Computed values

- Al5Fe4 (space group No. 83): r2SCAN meta-GGA shear modulus 76 GPa, Young's modulus 185 GPa
- BaAu2SiS4 (space group I222): r2SCAN meta-GGA shear modulus 12 GPa, Young's modulus 32 GPa
- HfIn2Mo4S14Ti2 (space group No. 149): DFT (PBEsol) shear modulus 18 GPa, Young's modulus 45 GPa
- B8LaPa (space group No. 136): r2SCAN meta-GGA shear modulus 179 GPa, Young's modulus 412 GPa
- As3Cd2Hg2Rb (space group No. 47): r²SCAN+rVV10 shear modulus 13 GPa, Young's modulus 34 GPa
- CoHg2MgTe4 (space group No. 121): r2SCAN meta-GGA shear modulus 15 GPa, Young's modulus 40 GPa
- Fe3GaO6 (space group No. 33): r2SCAN meta-GGA shear modulus 73 GPa, Young's modulus 193 GPa
- Cu11O28WY12 (space group No. 1): r²SCAN+U shear modulus 38 GPa, Young's modulus 103 GPa
- rock-salt hafnium carbide: r2SCAN meta-GGA shear modulus 195 GPa, Young's modulus 463 GPa; vs lab value: shear modulus 186 GPa (average shear modulus), Young's modulus 428 GPa (nanoindentation)
- iron antimonate (space group No. 109): r²SCAN+U shear modulus 103 GPa, Young's modulus 265 GPa
- N4TiV3 (space group No. 194): r2SCAN meta-GGA shear modulus 203 GPa, Young's modulus 505 GPa
- chromium monoboride (space group No. 63): r2SCAN meta-GGA shear modulus 239.6 GPa, Young's modulus 562 GPa
- CuGe3Pt3Sn (space group No. 6): r²SCAN+rVV10 shear modulus 38.1 GPa, Young's modulus 104 GPa
- BeO6Ta2 (space group No. 155): r2SCAN meta-GGA shear modulus 106 GPa, Young's modulus 262 GPa
- In2O9Sc4 (space group No. 165): r2SCAN meta-GGA shear modulus 79 GPa, Young's modulus 208 GPa
- MnCoAl2 (space group P4/mmm): r2SCAN meta-GGA shear modulus 101 GPa, Young's modulus 235 GPa
- CuPt-ordered AsIn2Sb: r²SCAN+rVV10 shear modulus 24 GPa, Young's modulus 63 GPa
- W6Co7 (space group R-3m): r2SCAN meta-GGA shear modulus 125 GPa, Young's modulus 322 GPa
- CoMg2O4 (space group No. 227): r2SCAN meta-GGA shear modulus 89 GPa, Young's modulus 225 GPa
- Mn2MoSi (space group No. 225): r2SCAN meta-GGA shear modulus 140 GPa, Young's modulus 362 GPa
- Tl3Ba3HfIrTa4O18 (space group P-3m1): r2SCAN meta-GGA shear modulus 106 GPa, Young's modulus 267 GPa
- Na2NiH6 (space group Fm-3m): r2SCAN meta-GGA shear modulus 19 GPa, Young's modulus 47 GPa
- Li2BeSi3 (space group I-42d): r2SCAN meta-GGA shear modulus 60.1 GPa, Young's modulus 140 GPa
- BiNi3S2Tl (space group No. 166): r2SCAN meta-GGA shear modulus 31 GPa, Young's modulus 82 GPa
- Cr12O17 (space group C2): r²SCAN+U shear modulus 111 GPa, Young's modulus 282 GPa
- manganese(II) oxide (space group No. 29): r²SCAN+U shear modulus 23 GPa, Young's modulus 65 GPa; vs lab value: MnO (cubic, Fm-3m): Young's modulus 173 GPa (293 K, polycrystal average from single-crystal data); MnO (rock salt, Fm-3m): shear modulus 68.9 GPa (single crystal, 303 K, Hill average from single-crystal constants, resonance)
- Be3CrN4 (space group No. 31): r2SCAN meta-GGA shear modulus 128 GPa, Young's modulus 317 GPa
- CuMn3NaSe4 (space group No. 215): r2SCAN meta-GGA shear modulus 9 GPa, Young's modulus 25 GPa
- stibnite antimony trisulfide (space group No. 62): r²SCAN+rVV10 shear modulus 17 GPa, Young's modulus 42 GPa
- Mg2MnO4V (space group No. 166): r²SCAN+U shear modulus 106 GPa, Young's modulus 263 GPa
- MnPdPt (space group Pmmm): r2SCAN meta-GGA shear modulus 75 GPa, Young's modulus 198 GPa
- MnVO3 (space group P-1): r²SCAN+U shear modulus 68 GPa, Young's modulus 179 GPa